SnGe3 in P-4m2; DFT-PBEsol (remark: without LO-TO splitting); top zone-centre optical mode: 254 cm-1
MgPb2Sn3Te6 in C2/m, #12; PET-OMat-S (machine-learned potential); compression modulus: 37 GPa
LaAuIn5 in P4/mmm, #123; SCAN; density of states within about 0.2 eV of the Fermi energy: 0.379 states/eV per atom
AsSeO in I4/mmm, #139; DFT-PBEsol; cell volume per atom: 16.2 Å3/atom
GeAlSbSe in P3m1, #156; BEEF-vdW; compression modulus: 18 GPa
GeO2 in P1, #1; DFT-HSE06; cell volume per atom: 19.9 Å3/atom; vs experimental value: GeO2 (P42/mnm): volume = 9.26 Å³/atom (diffraction)
PbCd3S4 in Cm; DFT-HSE06 (remark: without LO-TO splitting); top zone-centre optical mode: 308 cm-1
MgInGa4O8 in F-43m, #216; DFT-r2SCAN; heat of formation: -2.04 eV atom⁻¹
Pb4GeS3Se2 in I4mm, on the lattice of Pb4SnS3Se2; DFT-r2SCAN; calculated direct gap Eg,dir: 0.882 eV
Ti3Co2Ir3 in P-62m, #189, uniaxially strained by -1.2% along [0001]; CHGNet 0.3.0 (machine-learned potential); strain energy Es: 0.450 meV atom⁻¹; tension-positive uniaxial stress: -0.806 GPa
Mn3Pt2 in P4/mmm, #123, with the lattice vectors of Mn3Ni2; PET-OMat-S (machine-learned potential) (remark: doubtful: it relaxed to a cell whose proportions differ from the given one's by over 8%; without LO-TO splitting); top zone-centre optical mode: 324 cm-1
In5N2PAs2 in R3m, #160; DFT-PBEsol; cell volume per atom: 22.1 Å3/atom
V5Ru in Cmmm, #65; optPBE-vdW; density of states within about 0.2 eV of the Fermi energy: 1.009 states/eV per atom
Na2HgBrCl3 in Amm2; DFT-r2SCAN; ω_max(Γ) of the simulation cell: 201.4 cm-1; alloy formation enthalpy from the Cmmm parent compounds Na2HgBr4 and Na2HgCl4: -7.448 meV atom⁻¹
ZnGa3 in I4/mmm; DFT (LDA); heat of formation: 0.06 eV atom⁻¹
V3GaO8 in Cm, #8, uniaxially strained by -2.4% along [010]; DFT-PBEsol; net magnetic moment μ: 0.17 Bohr magnetons per atom